Simulation summary

Calculations on InBN$_2$ [R3m] with r²SCAN yield a volume per atom of 10.6 Å^3/atom.

Calculations on Ru$_8$CuAl$_7$ [I4/mmm] (+1.5% (001) biaxial strain) with r²SCAN yield a volume per atom of 13.4 Å^3/atom.

Calculations on Rh3PtNi2Al6 [P4mm] (-0.75% biaxial strain in the (001) plane) with PET-OMat-S (machine-learned potential) yield a volume per atom of 13.2 Å^3/atom.

Calculations on GeSiS$_4$ [I$\bar{4}$] with PBE yield a volume per atom of 24.4 Å^3/atom.

With PBE, we obtain for Pb$_3$Cd$_2$S$_3$Se$_2$ [R3m] a volume per atom of 25.5 Å^3/atom.

With PBEsol, we obtain for MnNiAsBr [P3m1] (at 12 GPa) a volume per atom of 14.7 Å^3/atom.

With PET-OMat-S (machine-learned potential), we obtain for gupeiite (triiron silicide) (at 20 GPa) a volume per atom of 10.0 Å^3/atom. In the lab, Fe3Si (Fm-3m) at ambient pressure shows a volume of 11.24 Å³/atom (diffraction).

Calculations on Sr$_2$Cu$_5$Cd$_5$ [P$\bar{6}$m2] with SevenNet-l3i5 (machine-learned potential) yield a volume per atom of 21.2 Å^3/atom.

Calculations on Tl2V4O9 [C2/m] with PBE+U yield a volume per atom of 14.2 Å^3/atom.

With LDA, we obtain for TiCl2 [P-3m1] (at 0.5 GPa) a volume per atom of 17.6 Å^3/atom.

Calculations on Ba$_2$SrWO$_6$ [R$\bar{3}$] (+0.5% strain applied along the [0001] axis) with r²SCAN yield a volume per atom of 15.9 Å^3/atom.

With r²SCAN, we obtain for rock-salt TiN [Fm-3m] a volume per atom of 9.5 Å^3/atom. Experimentally, it has a volume of 9.51 Å³/atom (diffraction).

Calculations on PtNiSi$_2$ [Pmc2$_1$] with PBE yield a volume per atom of 13.8 Å^3/atom.

With Stillinger-Weber (force field), we obtain for Zn$_4$SSe$_3$ [Pm] a volume per atom of 22.1 Å^3/atom.

With WC, we obtain for TlNb$_4$O$_5$F [P4/mmm] a volume per atom of 13.3 Å^3/atom.

Calculations on In$_2$AsSb [P3m1] with MACE-MPA-0 (machine-learned potential) yield a volume per atom of 32.9 Å^3/atom.